Compound & Space group & Case & Theory & Remark & Result & measured \\
\hline
GeSc$_2$SeTe$_3$ & No. 160 & - & r2SCAN+rVV10 & - & calculated band gap 0.00 eV & - \\
YOsGe3 & I4mm & - & GGA-PBEsol & without LO-TO splitting & top optical phonon 293 cm-1 & - \\
Co$_3$PtMn$_4$ & No. 229 & - & HISS & - & density of states within about 0.2 eV of the Fermi level 0.625 states/eV per atom; spin polarisation near the Fermi level -55.79 %; largest spin moment on one atom 4.237 μB & - \\
Mg3N2 & P63/mmc & -1.5% biaxial strain in the (0001) plane & r²SCAN & - & volume 12.2 Å³/atom & - \\
niobium subcarbide & No. 164 & -3.6% strain along [0001], no Poisson relaxation & GGA-PBEsol & without LO-TO splitting & top optical phonon 655 cm-1 & - \\
Ba3AsBr3 & Pm-3m & on the lattice of Sr3AsBr3 & r2SCAN+D3(BJ) & doubtful & mean electronic relative permittivity 5.831; long-wavelength refractive index (mean over directions) 2.415 & - \\
TaPt & No. 129 & - & HSE & doubtful: it includes the strain energy of another functional's geometry & energy relative to the P4/mmm structure -22.91 meV/atom & - \\
LaPbSOCl & No. 6 & - & r2SCAN+rVV10 & - & energy of formation -2.18 eV/atom & - \\
Ba$_2$FeWO$_6$ double perovskite & No. 225 & - & LDA & - & density of states within about 0.2 eV of the Fermi level 0.251 states/eV per atom; spin polarisation near the Fermi level -100 %; largest spin moment on one atom 3.606 μB & Ba2FeWO6 (I4/m): ordered moment 3.49 μB (for Fe, 10 K, neutron powder diffraction) \\
chalcopyrite AgInSe2 & I-42d & -4.5% uniaxial strain along [110] & HSE & - & calculated smallest direct gap 0.947 eV; energy relative to the unstrained cell 7.946 meV/atom; uniaxial stress, positive in tension -1.961 GPa & unstrained AgInSe2 (I-42d): band gap 1.2 eV (powder, optical band gap) \\
ScSbSe$_3$ & No. 11 & +2% strain along [100], no Poisson relaxation & PET-OMAD-S+D3(BJ) (machine-learned potential) & without LO-TO splitting & top optical phonon 266 cm-1 & - \\
CsRbTl2Hg2S4 & P2 & -0.5% biaxial strain in the (001) plane & HSE & - & calculated band gap 2.23 eV & - \\
Ta$_3$Ga & No. 223 & - & PET-OMAD-S (machine-learned potential) & - & lowest optical phonon at the zone centre (negative if imaginary) 79.38 cm⁻¹ & - \\
PbCd2Se2S & Cm & - & r²SCAN & - & mean electron mass 0.73 m_e & - \\
Ca2Pt3Sn & R-3m & - & SevenNet-l3i5 (machine-learned potential) & - & elastic constant C44 28.31 GPa; Poisson's ratio (Hill average) 0.358; longitudinal speed of sound in a polycrystal 3.911 km/s; transverse speed of sound in a polycrystal 1.841 km/s; elastic Debye temperature 225.6 K & - \\
CaLaIrCu & No. 156 & - & PET-OMat-S (machine-learned potential) & - & elastic constant C44 22.51 GPa; Poisson's ratio (Hill average) 0.333; longitudinal speed of sound in a polycrystal 3.561 km/s; transverse speed of sound in a polycrystal 1.780 km/s; elastic Debye temperature 204.1 K & - \\
YScV$_2$O$_8$ & No. 119 & - & SG4 & - & volume 12.4 Å³/atom & - \\
SrAu$_2$Zn & No. 166 & - & GGA-PBEsol & - & energy of formation -0.54 eV/atom & - \\
BaSrCa$_2$P$_2$O & No. 107 & - & HSE & - & calculated band gap 1.49 eV & - \\
Cs$_2$RbKCl$_3$F & No. 6 & - & GGA-PBEsol & - & volume 34.5 Å³/atom & - \\
ScGaAlN$_3$ & No. 44 & - & GGA-PBEsol & - & hole mass (harmonic mean over directions) 0.499 m_e; shear modulus (Hill average) 136.1 GPa; Young's modulus (Hill average) 340.4 GPa; Poisson's ratio (Hill average) 0.250; longitudinal speed of sound in a polycrystal 8.839 km/s & - \\
Si$_3$Ge$_2$Sn & No. 119 & ε_[001] = -1.2%, uniaxial & r2SCAN+rVV10 & - & calculated band gap 0.27 eV & - \\
CoGa2Se4 & I-42m & -1.5% biaxial strain in the (001) plane & HISS & - & calculated band gap 2.83 eV & - \\
ordered PbSe$_{0.2}$Te$_{0.8}$ & No. 12 & - & LDA & doubtful & mean electron mass 0.12 m_e & - \\